DFT results

Experiment gives unstrained SiO2 (P41212) a highest zone-centre phonon of 1196 cm⁻¹ (powder, infrared spectroscopy). low cristobalite (SiO2) (biaxial ε_∥ = +1%, (100) plane) was studied in r2SCAN (remark: without LO-TO splitting), where its top optical phonon equals 1211 cm⁻¹.

Within optPBE-vdW, Y2Sc3N5 (R3m) (remark: doubtful) is found to have a hole mass (harmonic mean over directions) of 1.821 m_e.

Experimentally, unstrained Pd (Fm-3m) has a plasma energy of 6.5 eV (crystalline, Drude range up to 0.16 eV, damping 0.16 eV, optical), a plasma energy of 5.46 eV (Drude fit by eye to infrared optical constants) and a plasma energy of 6.5 eV (crystalline, Drude fit). fcc Pd (biaxial ε_∥ = +1.5%, (111) plane) was studied in rMS-RPBEl, where its density of states within about 0.2 eV of the Fermi level equals 2.100 states/eV per atom, its mean Fermi velocity equals 3.031 10⁵ m/s, its Drude plasma energy (mean over directions) equals 7.361 eV, its Drude plasma energy (in the basal plane) equals 7.167 eV, its Drude plasma energy (along c) equals 7.735 eV and its resistivity times mean free path, ρλ (mean over directions) equals 4.294 10⁻¹⁶ Ω m².

Within r2SCAN, Ta4V4AlSn3 (P2/m) is found to have a density of states within about 0.4 eV of the Fermi level of 0.746 states/eV per atom, a highest zone-centre vibration of the computed cell of 461.4 cm⁻¹ and an energy of mixing from TaVSn and TaVAl in the Imma structure of -5.629 meV/atom.

Be2CuAlS4 (I-42m) was studied in M06-SX, where its computed band gap equals 3.7 eV.

Within PBEsol, Hf2MoCu (P4/mmm) is found to have a volume of 17 Å³ per atom.

TiNbGaAl (Pmmm) (-1% biaxial strain in the (100) plane) was studied in AM05, where its density of states within about 0.2 eV of the Fermi level equals 0.571 states/eV per atom and its mean Fermi velocity equals 4.743 10⁵ m/s.

B4AlP3As2 (R3m) was studied in PBEsol, where its elastic Debye temperature equals 671.5 K.

Y6Al2C (Fm-3m) was studied in revTPSS, where its computed band gap equals 0.0 eV.

TaSnSi2CGe3 (Cm) was studied in r2SCAN+rVV10, where its density of states within about 0.2 eV of the Fermi level equals 0.288 states/eV per atom.

When Ga0.75Al0.25N (alloy, amorphous) is measured, the optical gap is 4.1 eV (film, from transmission cutoff near 300 nm, UV-visible transmission). ordered Ga0.75Al0.25N (P-43m) (+0.8% [001] uniaxial strain) was studied in r2SCAN, where its computed band gap equals 2.8 eV.

Within r2SCAN, ordered Ga0.4Al0.6N (R3m) (biaxial ε_∥ = -3.6%, (0001) plane) is found to have a lattice constant a of 3.015 Å, a lattice constant c of 38.85 Å, a density of 4.730 g/cm³, a mean distance to the nearest neighbour of 1.867 Å, a shortest distance from N to its first shell of neighbours of 1.855 Å and a longest distance from N to its first shell of neighbours of 1.946 Å.